Calculated properties

| Formula | Space group | Case | Functional | Calculated minimum direct band gap [eV] | expt. |
|---|---|---|---|---|---|
| Ge3SSeTe (11-20) surface | P3m1, trigonal | 5.9 Å thick layer | PBE0@PBE | 1.851 | - |
| rocksalt SrTe (110) surface | Fm-3m, cubic | 9.4 Å thick layer | HSE06@PBE | 2.571 | bulk SrTe (Fm-3m): smallest direct gap 3.6 eV (optical spectroscopy) |